| Compound | Space group | observed | Method | Remark | Bulk modulus K [GPa] |
|---|---|---|---|---|---|
| ZnIn₃AsTe₄ | No. 1 | - | PET-OMat-S+D3(BJ) (machine-learned potential) | - | 32 |
| TaSi₄C₅ | No. 156 | - | MACE-MPA-0 (machine-learned potential) | - | 198 |
| PtZnGa | P-62m | - | DFT-PBEsol | - | 134 |
| BaSrS₂O₈ | No. 148 | - | MACE-MPA-0+D3(BJ) (machine-learned potential) | - | 43 |
| V-Au compound V₂Au | No. 12 | - | DFT-PBEsol | - | 191 |
| Ti-Ru-Rh-Al compound TiRu₂RhAl₂ | No. 65 | - | MACE-MPA-0 (machine-learned potential) | - | 223 |
| In₃SiCN₃ | No. 6 | - | PET-OMat-S (machine-learned potential) | - | 134 |
| titanium molybdenum boride TiMo₃B₄ | No. 25 | - | PET-OMAD-S (machine-learned potential) | - | 263 |
| lithium thallium indium iodide Li₂TlInI₄ | No. 10 | - | MACE-MPA-0 (machine-learned potential) | - | 16 |
| YVO4 | P4/nbm | YVO4 (I41/amd): bulk modulus = 130 GPa (powder, high-pressure X-ray diffraction in nitrogen) | DFT (r2SCAN) | - | 153 |
| InBPSb | No. 160 | - | SevenNet-0 (machine-learned potential) | doubtful: it relaxed to a cell whose proportions differ from the given one's by over 8% | 42 |
| Mg-Mn-Pt compound MgMnPt₂ | No. 47 | - | SevenNet-0 (machine-learned potential) | - | 142 |
| Ti6Nb2VZn3 | Cmmm | - | SevenNet-l3i5 (machine-learned potential) | - | 114 |
| zinc-blende BN | - | bulk modulus = 395 GPa (zinc blende, single crystal, 295 K, x-ray diffraction in diamond anvil cell) | AFQMC | - | 387 |
| Sc₄C₂SbP | No. 187 | - | DFT-PBEsol | - | 111 |
| Ga₄PNSb₂ | No. 38 | - | hybrid DFT (HSE06) | - | 72 |
| calcium tungsten fluoride CaWF₆ | No. 225 | - | DFT (LDA) | - | 79 |
| Ti-Ni-Pt compound TiNi₄Pt | No. 216 | - | SevenNet-l3i5 (machine-learned potential) | - | 228 |
| beryllium cadmium zinc selenide Be₃CdZn₂Se₆ | No. 156 | - | PET-OMat-S (machine-learned potential) | - | 60 |
| Rb₂CsTeH | No. 123 | - | PET-OMat-S (machine-learned potential) | - | 12 |
| MgMnPd4Au2N2 | I4/mmm | - | DFT-PBEsol | not the ground state | 179 |
| InAl₄SbP₄ | No. 8 | - | SevenNet-l3i5 (machine-learned potential) | - | 65 |
| SrCaNBr | P2/m | - | DFT-PBEsol | - | 54 |
| potassium sodium calcium bromide KNaCa₂Br₆ | No. 146 | - | DFT-PBEsol | - | 22 |
| Gd-Ru-Pt compound Gd₂Ru₃Pt | No. 166 | - | DFT-PBEsol | - | 182 |
| zirconium hafnium nitride Zr₂HfN | No. 194 | - | DFT-PBEsol | - | 141 |
| Ga₅N₄As | No. 119 | - | PET-OMAD-S (machine-learned potential) | - | 143 |
| rubidium thallium selenide RbTlSe | No. 160 | - | DFT-PBEsol | - | 16 |
| Ti-Pd-Ni-Ga compound TiPdNiGa | No. 216 | - | hybrid DFT (HSE06) | - | 176 |
| Ba₂Ac₂O₄IBr | No. 38 | - | DFT-PBEsol | - | 35 |
| Nb-Os-Ni-Sn compound Nb₂OsNiSn₂ | No. 122 | - | PET-OMat-S (machine-learned potential) | - | 159 |
| NaCaMgInBr₆ | No. 146 | - | DFT-PBEsol | - | 25 |